Calculated properties

[DFT (r2SCAN)] LaAgPt2Al2 in Cccm: min. optical phonon freq. at Γ (imag. as negative) = 21.17 cm-1
[hybrid DFT (HSE06)] BiInSb₂S₆ in Imm2: calculated band gap = 0.00 eV
[DFT (r2SCAN)] BePb₄SSe₄ in R3m: theoretical density = 6.103 g/cm^3, mean nearest-neighbour distance = 2.648 Å, unit-cell edge length a = 3.959 Å, c-axis length = 71.30 Å, average distance from the Pb site to its 4 nearest neighbors = 2.993 Å
[DFT (PBEsol)] MgCdZn2O4 in I-42m (remark: without LO-TO splitting): highest optical phonon frequency at Γ = 540 cm-1
[DFT (PBEsol)] Pb₅Se₄Te in C2/m: heat of formation = -0.50 eV atom⁻¹
[DFT (r2SCAN)] Zn2Ga3AlO8 in R-3m, -1.5% biaxial strain in the (0001) plane: E_strained − E_unstrained = 6.126 meV per atom, average in-plane stress (tensile positive) = -6.609 GPa
[PET-OMat-S (machine-learned potential)] CuAl₂PS₂ in I-4m2: heat of formation = -0.74 eV atom⁻¹
[r2SCAN+SOC] wolframite-type scandium niobate, uniaxially strained by +1% along [001]: atomic volume = 11.7 Å³ per atom
[DFT (r2SCAN)] AgCuAl₂S₄ in I-42m: total (electronic + ionic) dielectric constant = 7.8
[DFT (LDA)] orthorhombic zirconium molybdate, +1.6% isotropic strain within the (001) plane: calculated min. direct gap = 3.323 eV
[DFT (PBEsol)] SnGe₇C₂ in I-4m2, -1% isotropic strain within the (100) plane (remark: doubtful): density of electronic states g(E) within roughly 0.2 eV on either side of the Fermi level = 0.171 states/eV per atom
[vdW-DF3-opt1] MgPb₂HgTe₄ in P2/m (remark: doubtful: it includes the strain energy of another functional's geometry): heat of formation = -0.38 eV atom⁻¹
[DFT (PBEsol)] Hf₄Cr in I4/m, with the lattice vectors of Ta₄Cr (remark: without LO-TO splitting): highest optical phonon frequency at Γ = 258 cm-1
[DFT (r2SCAN)] Ba2CaGeTe4 in P2/m: theoretical density = 5.093 g/cm^3, mean nearest-neighbour distance = 3.236 Å, unit-cell edge length a = 8.125 Å, unit-cell parameter b = 4.679 Å, c-axis length = 8.158 Å, conventional unit-cell parameter β = 109.3 °
[vdW-DF3-opt1] mercury(II) molybdate in C2/c, +2.4% isotropic strain within the (100) plane: atomic volume = 14.0 Å³ per atom; vs expt.: unstrained HgMoO4 (C2/c): volume 13.58 Å³/atom (diffraction)
[DFT (r2SCAN)] CuZn₂Al₆ in P-62m: calculated band gap = 0.00 eV
[DFT (r2SCAN)] NaBaSF in P4/nmm, uniaxially strained by +2.4% along [001]: unit-cell edge length a = 4.288 Å, c-axis length = 9.916 Å, theoretical density = 3.850 g/cm^3, mean nearest-neighbour distance = 2.710 Å, smallest first-neighbour distance of barium = 2.647 Å, distance from Ba to its farthest first-shell neighbor = 2.647 Å
[hybrid DFT (HSE06)] Pt₃Ge₂ in Cmcm: atomic volume = 16.0 Å³ per atom; vs expt.: Pt3Ge2 (Pnma): volume 15.83 Å³/atom (diffraction)
[optB88-vdW] Ir₂Ga₃ in P-3m1: atomic volume = 16.3 Å³ per atom
[hybrid DFT (HSE06)] TaNiCuAl in F-43m: density of electronic states g(E) within roughly 0.2 eV on either side of the Fermi level = 0.341 states/eV per atom, average vF = 6.266 10⁵ m/s, Voigt–Reuss–Hill shear modulus = 65.28 GPa, polycrystalline Young's modulus (Hill) = 175.6 GPa, elastic stiffness c11 = 236.2 GPa, elastic stiffness c12 = 164.9 GPa
[DFT (r2SCAN)] wurtzite boron phosphide in P6₃mc, -3% (0001) biaxial strain, out-of-plane dimension fixed: E_strained − E_unstrained = 34.55 meV per atom, average in-plane stress (tensile positive) = -16.68 GPa
[DFT (LDA)] BaHfSbP in Cm (remark: doubtful: it includes the strain energy of another functional's geometry): mixing energy relative to BaHfP₂ and BaHfSb₂ in the R-3m structure = 30.42 meV per atom
[DFT (PBEsol)] Ir₃Ga₂Al in P4/mmm: heat of formation = -0.57 eV atom⁻¹
[DFT (LDA)] Pt₃In₂Te₂ in R-3m (remark: doubtful: it includes the strain energy of another functional's geometry): heat of formation = -0.20 eV atom⁻¹